Formula & Symmetry & System & Theory & Remark & Mean atomic volume [Å³ per atom] & expt. \\
\hline
SnSiGe2 & P3m1 & +1.5% biaxial strain in the (0001) plane & PBEsol & - & 25.3 & - \\
ordered GaAs0.8Sb0.2 & No. 160 & - & GFN1-xTB (tight binding) & - & 25.1 & - \\
ordered Ga0.4Al0.6 & No. 71 & - & SevenNet-0 (machine-learned potential) & doubtful: it relaxed to a cell whose proportions differ from the given one's by over 8% & 17.3 & - \\
β′-AgZn & Pm-3m & -2.25% biaxial strain in the (001) plane & PBEsol & - & 15.1 & unstrained AgZn (Pm-3m): volume = 15.72 Å³/atom (diffraction) \\